crystal & symmetry & system & method & remark & result & expt. \\
\hline
Ti3SiC2 & P63/mmc & - & AM05 & - & bulk modulus B 199 GPa & bulk modulus = 206 GPa (MAX phase) \\
rock-salt TaC & - & - & PBE & - & unit-cell edge length a 4.477 angstrom & a = 4.455 Å (B1 (NaCl), MC_x) \\
L12 ThRh3 & - & - & vdW-DF3-opt2 & - & mean atomic volume 17.2 A^3/atom & volume = 17.73 Å³/atom (diffraction) \\
CrSi & P2_13 & - & HSEsol & - & unit-cell edge length a 4.613 angstrom & a = 4.629 Å (B20 (FeSi type), X-ray diffraction) \\
EuCdGeS4 & Ama2 & - & optB88-vdW & in its own antiferromagnetic order & total magnetic moment per atom 0.00 μ_B/atom & - \\
BiMg2VO6 & Pnma & - & r2SCANh & - & unit-cell edge length a 12.228 angstrom; b lattice parameter 5.434 angstrom; unit-cell parameter c 7.887 angstrom & - \\
3R-ZrCl2 & - & - & PBEsol & - & E_f -1.82 eV/atom & ZrCl2 (phase not stated): formation enthalpy = -502 kJ/mol, or -1.734 eV/atom (298.15 K) \\
K2NiF4-type Sr2RuO4 & - & - & PBEsol & - & spin moment at the Ru site 0.00 μ_B & - \\
CePt & Cmcm & - & LAK & - & E_f -1.33 eV/atom & formation enthalpy = -207.6 kJ/mol (298 K, high temperature calorimetry) \\
Ca2Ge & Pnma & - & PBE & - & E_f -0.62 eV/atom & - \\
red bronze KMo3O9 & C2/m & - & SCAN & - & mean atomic volume 13.5 A^3/atom & volume = 13.59 Å³/atom (diffraction) \\
γ'-MoC & - & - & vdW-DF3-opt2 & - & E_f 0.01 eV/atom & MoC (simple hexagonal, P-6m2): formation enthalpy = -8.4 kJ/mol, or -0.0435 eV/atom (298 K) \\
ceria (CeO2) & - & - & LAK & - & bulk modulus B 179 GPa & bulk modulus = 220 GPa (fluorite) \\
NaSmP2S6 & P21/c & - & revTPSS & - & E_f -0.99 eV/atom & - \\
α-Bi & - & - & rVV10 & - & bulk modulus B 33 GPa & bulk modulus = 31.5 GPa (300 K) \\
NaAsS2 & P21/c & - & revTPSS & - & unit-cell edge length a 5.877 angstrom; b lattice parameter 11.578 angstrom; unit-cell parameter c 5.598 angstrom; ∠(a, c) 90.69 degrees & - \\
SrB4O7 & Pmn2_1 & - & rVV10 & - & unit-cell edge length a 10.799 angstrom; b lattice parameter 4.469 angstrom; unit-cell parameter c 4.283 angstrom & a = 10.724, b = 4.447, c = 4.239 Å (diffraction, on the paper's own axes) \\
rock-salt EuSe & - & - & revPBE+D3 & - & TO phonon frequency at Γ 151 cm-1 & zone-centre TO phonon = 130 cm⁻¹ (cubic, 4.2 K, Raman scattering) \\
NaBa2Cu3S5 & C2/m & r2SCAN-optimized structure & HSE06 with spin-orbit coupling & - & calculated minimum direct band gap 2.05 eV & - \\
RuIn3 & P4_2/mnm & - & PBE0 & - & E_f -0.34 eV/atom & - \\
TlPbI3 & Cmcm & - & PBE+D3 & D3 may have made this false & unit-cell edge length a 4.655 angstrom; b lattice parameter 15.072 angstrom; unit-cell parameter c 12.056 angstrom & a = 4.622, b = 14.871, c = 11.814 Å (295 K, powder X-ray diffraction, on the paper's own axes) \\
SbSBr & Pnma & - & rVV10 & - & unit-cell edge length a 8.333 angstrom; b lattice parameter 4.018 angstrom; unit-cell parameter c 9.892 angstrom & a = 8.2, b = 3.95, c = 9.7 Å (diffraction, on the paper's own axes) \\
CsCdInTe3 & C2/c & - & B3LYP & - & calculated minimum direct band gap 2.14 eV & band gap = 1.78 eV (monoclinic) \\
ZnMn2O4 & I4_1/amd & - & PBE0 & - & calculated minimum direct band gap 3.95 eV & band gap = 1.7 eV (spinel, p-type) \\